When UBC (uranium boron carbide) [Cmcm] is calculated with r²SCAN, the lowest zone-center optical phonon frequency (negative if imaginary) is 129.2 1/cm.
When Ca2Lu3ScO8 [Cm] is calculated with HSE, the density is 7.077 g/cm³, the mean NN distance is 2.177 Å, the a is 10.65 Å, the unit-cell edge length b is 3.211 Å, the lattice parameter c is 10.68 Å and the β (conventional cell) is 90.56 °.
When PdSiSe₃ [C2/m] (-2% [100] uniaxial strain) is calculated with r2SCAN+rVV10, the a is 14.33 Å, the unit-cell edge length b is 3.584 Å, the lattice parameter c is 9.557 Å, the density is 5.205 g/cm³, the mean NN distance is 2.321 Å and the shortest Si–neighbor distance in the first coordination shell is 2.278 Å.
We ran HSE on Li₂NbVS₄ [P6̄m2] and found that its calculated Eg (direct) is 0.770 eV and its reciprocal of the direction-averaged inverse hole effective mass is 0.775 m₀.
We ran r²SCAN on Co2Pd3Pt4 [C2/m] and found that its net magnetic moment μ is 0.73 μB/atom.
As measured, unstrained Sr3V2O8 (R-3m) has an optical gap of 3.75 eV (powder, diffuse reflectance edge). We ran r²SCAN on palmierite-type strontium orthovanadate (under biaxial strain of -1% in the (101̄0) plane) and found that its calculated Eg is 4.04 eV.
When SrLiSeF [P4/nmm] is calculated with GGA-PBEsol, the G_VRH is 31.22 GPa, the VRH Young's modulus is 77.40 GPa, the elastic tensor component C11 is 105.0 GPa, the elastic tensor component C12 is 18.70 GPa and the elastic tensor component C13 is 33.48 GPa.
When GaCoF₆ [R3̄] (with the lattice vectors of CrCoF₆) is calculated with r2SCAN+rVV10, the net magnetic moment μ is 0.50 μB/atom.